First-principles data

* ordered In0.5Sc0.25Al0.25N in I-4, no. 82: MACE-MPA-0 (machine-learned potential) bulk modulus 126 GPa
* WReTe4, two-dimensional structure: DFT-LDA vacuum work function 4.62 eV
* HgIn2S4 in P-42m, no. 111: PET-OMAD-S+D3(BJ) (machine-learned potential) bulk modulus 38 GPa
* GaAlO3 in Cm, no. 8: GGA-PBE atomic volume 10.3 Å^3/atom
* KScTi2O6 in P4/mmm, no. 123: GGA-PBE calculated direct band gap 1.839 eV
* tetragonal CsO2, (001) plane strained biaxially by -3.6%, remaining dimensions unchanged: r²SCAN min. optical phonon freq. at Γ (imag. as negative) 162.5 cm⁻¹
* ordered Ga0.5Al0.5BN2 in P3m1, no. 156, P = 8 GPa: revPBE+D3(BJ) calculated E_g 0.00 eV
* Ga5AlN6 in P31m, no. 157: r²SCAN min. optical phonon freq. at Γ (imag. as negative) 151.3 cm⁻¹, mean high-frequency relative permittivity 5.178, orientationally averaged refractive index in the long-wavelength limit 2.275, linear birefringence (e-ray index minus o-ray index) 0.033
* Cu2FeSnS4 in Fmm2, no. 42, +0.5% [100] uniaxial strain: GGA-PBEsol longest Fe–neighbour distance in the first coordination sphere 2.246 Å, mean transverse strain ε_trans -0.168 %
* LuHgSn in F-43m, no. 216: GGA-PBEsol min. optical phonon freq. at Γ (imag. as negative) 105.9 cm⁻¹
* WSe2, two-dimensional structure: HSEsol conduction band minimum below the vacuum level 3.35 eV
* ordered MnS0.5Se0.5 in R-3m, no. 166, in the ferromagnetic phase: GGA-PBE density of states N(E) averaged over approximately E_F ± 0.4 eV 0.545 states/eV per atom, DOS spin polarization near E_F -11.42 %, highest spin moment of any atom 4.032 μ_B
* GaGeInO4 in R3m, no. 160: GGA-PBEsol formation energy per atom -1.44 eV atom⁻¹
* NiCu2Sn in Pmmn, no. 59: PET-OMat-S (machine-learned potential) formation energy per atom -0.06 eV atom⁻¹ [expt.: NiCu2Sn (alloy, Fm-3m): formation enthalpy = -56.39 kJ/mol (298 K, tin solution drop calorimetry)]
* Ag2CuSn in P21/m: GGA-PBEsol a-axis length 4.881 Å, unit cell dimension b 4.575 Å, lattice constant c 6.012 Å, mass per unit volume 9.847 g/cm³, average nearest-neighbor distance ⟨d_NN⟩ 2.741 Å, ∠(a, c) of the conventional cell 90.20 °
* Sr2TiSnO6 in I4/m, no. 87: GGA-PBEsol calculated direct band gap 2.829 eV
* ZrSiO4 in P4/nbm, +1.5% shear strain between [100] and [001]: GGA-PBE (remark: doubtful) CBM effective mass 2.07 m₀
* Ni5Cu3Al4 in P3m1, at 10 GPa: GGA-PBE density of states N(E) averaged over approximately E_F ± 0.4 eV 0.464 states/eV per atom
* Fe3Si in Pm-3n, no. 223: GGA-PBE net spin moment 1.60 μB/atom [expt.: Fe3Si (DO3, Fm-3m): saturation moment per atom = 1.2 μB (extrapolated to 0 K)]
* fergusonite GdNbO4: PBE+U net spin moment 1.17 μB/atom
* SnSi2C3 in Imm2: GGA-PBEsol formation energy per atom 0.12 eV atom⁻¹
* GeSi3O8 in C2/m, +2.25% biaxial strain in the (010) plane: GGA-PBE directionally averaged hole effective mass (harmonic mean) 1.413 m₀
* ordered Hf0.25Zr0.75O2 in P-4m2, no. 115, +2% [110] uniaxial strain: PET-MAD-S 1.6+D3(BJ) (machine-learned potential) E_strain 5.958 meV per atom, uniaxial stress σ (positive in tension) 8.511 GPa
* ordered Sn0.5Ge0.5Se2, two-dimensional structure: SCAN IP 5.97 eV
* La2NP in R-3m, no. 166: r²SCAN formation energy per atom -1.55 eV atom⁻¹
* ordered Sn0.25Si0.25Ge0.5 in P3m1, no. 156, +3% [11-20] uniaxial strain: DFT-LDA a-axis length 4.083 Å, lattice constant c 6.715 Å, mass per unit volume 4.908 g/cm³, average nearest-neighbor distance ⟨d_NN⟩ 2.457 Å, minimum first-shell distance around Si 2.403 Å, longest Si–neighbour distance in the first coordination sphere 2.555 Å
* MnCoNi2B2 in Fmm2, no. 42: MACE-MPA-0 (machine-learned potential) atomic volume 8.8 Å^3/atom
* Ga3BAs4 in R3m, no. 160: GGA-PBE mass per unit volume 5.071 g/cm³, average nearest-neighbor distance ⟨d_NN⟩ 2.333 Å, a-axis length 3.910 Å, lattice constant c 38.55 Å, average As-site bond length (first coordination sphere) 2.395 Å
* YCd2Ge2 in P-3m1, no. 164: PET-MAD-S 1.6 (machine-learned potential) min. optical phonon freq. at Γ (imag. as negative) 67.08 cm⁻¹
* TaW6 in Fmmm, no. 69, (010) biaxial strain, ε = -1%: GGA-PBEsol density of states N(E) averaged over approximately E_F ± 0.2 eV 0.395 states/eV per atom
* Cd3Zn2S3Se2 in Cm, +1.12% shear strain between [001] and [010]: GGA-PBEsol directionally averaged hole effective mass (harmonic mean) 0.255 m₀, E_strain 0.147 meV per atom, τ 0.202 GPa
* H2O in P42nm, no. 102, +3.6% [001] uniaxial strain: GW (G0W0@PBE) calculated E_g 8.95 eV [expt.: unstrained H2O (ice, P63/mmc): optical gap = 7.4 eV (ultraviolet absorption edge)]